DFT results

## chalcopyrite CuInTe2
GLLB-SC results
calculated lowest direct bandgap: 0.680 eV
measured: band gap = 0.95 eV

## Ga3As2Sb [I-4m2], cell parameters taken from In3As2Sb
PBE0 results
remark: doubtful: the run may have ended in a false, metastable or unconverged electronic or spin state
calculated lowest direct bandgap: 0.300 eV

## RbInS2 [I-42d], pressure: 1.5 GPa
HSE06@PBE results
calculated lowest direct bandgap: 2.844 eV

## CdZnSSe [Pmm2], +2% biaxial (010) strain at constant perpendicular cell length
LDA results
calculated lowest direct bandgap: 0.919 eV
measured: Cd0.5Zn0.5S0.5Se0.5 (wurtzite, P63mc): band gap = 2.43 eV (film, 300 K, optical transmission)

## ilmenite-type MgSiO3
HSE06 results
calculated lowest direct bandgap: 8.538 eV
measured: MgSiO3 (enstatite, Pbca): band gap = 8.8 eV (300 K, normal-incidence specular reflectance)

## Mo2SeTe3 [P3m1], -1% uniaxial strain along [11-20]
BLYP results
calculated lowest direct bandgap: 0.931 eV

## stishovite (SiO2) [P42/mnm], +3% uniaxial strain along [110]
PBE0@PBE results
calculated lowest direct bandgap: 7.955 eV
measured: unstrained SiO2 (P42/mnm): optical gap = 8.75 eV (single crystal, 290 K, optical absorption threshold)

## GeSiN2O [Cm], +3% uniaxial strain along [010]
HSE06@PBE results
calculated lowest direct bandgap: 4.555 eV

## SrPbSn2O6 [Pmm2]
WC results
calculated lowest direct bandgap: 1.661 eV

## AlSbO4 [P3121]
HSE06@PBE results
calculated lowest direct bandgap: 4.502 eV

## WMoSe4 [P-6m2], +1.5% (0001) biaxial strain
HSE06 results
calculated lowest direct bandgap: 1.706 eV
measured: unstrained WMoSe4 (alloy, P63/mmc): smallest direct gap = 1.6 eV (80 K, reflectance)

## wurtzite AlN [P63mc]
PBEsol results
calculated lowest direct bandgap: 4.078 eV
measured: band gap = 6.28 eV (hexagonal, 0 K)

## GaSe, sheet
r2SCAN results
calculated lowest direct bandgap: 2.581 eV

## WMo3S6Se2 [Pmm2], sheared by +3.6% between the [100] and [001] axes
HSE06@PBE results
calculated lowest direct bandgap: 1.766 eV

## LaScY2O6 [R3], cell parameters taken from LaScBi2O6
HSE06 results
calculated lowest direct bandgap: 5.417 eV

## tausonite (SrTiO3), +0.5% (001) biaxial strain
GW (G₀W₀@PBE) results
calculated lowest direct bandgap: 3.541 eV
measured: unstrained SrTiO3 (cubic perovskite, Pm-3m): smallest direct gap = 3.75 eV (Γ-Γ)

## 2H-CuGaO2, +2% (0001) biaxial strain
PBEsol+D4 results
calculated lowest direct bandgap: 1.646 eV
measured: unstrained CuGaO2 (Pna21): band gap = 1.47 eV (powder, diffuse reflectance absorption edge)

## Li2O [Fm-3m], -1% (111) biaxial strain
GW (G₀W₀@PBE) results
calculated lowest direct bandgap: 8.029 eV

## h-BN-type MgO, pressure: 8 GPa
r2SCAN results
calculated lowest direct bandgap: 4.376 eV
measured: MgO (rocksalt, Fm-3m) at ambient pressure: band gap = 7.5 eV (direct)

## Ba4SrSn5O15 [P4/mmm]
HSE06@PBE results
calculated lowest direct bandgap: 3.122 eV

## cubic spinel CdIn2O4, +0.75% (001) biaxial strain
PBE+D3(BJ) results
calculated lowest direct bandgap: 1.129 eV

## La2ZnHfO6 [Fm-3m]
LDA results
calculated lowest direct bandgap: 2.251 eV

## Na3CuO3 [P42/mnm], -1.5% (110) biaxial strain
B3LYP results
calculated lowest direct bandgap: 3.062 eV

## CuI, two-dimensional structure
PBE results
calculated lowest direct bandgap: 2.114 eV